Q: What does r2SCAN meta-GGA give for ScGaN2 (P2/m)?
A: The volume per atom is 10.4 A^3/atom.

Measurements on WB2 (P6/mmm) find a volume of 8.03 Å³/atom (diffraction).
Q: What does BEEF-vdW give for WB2 (R-3m)?
A: The volume per atom is 9.2 A^3/atom.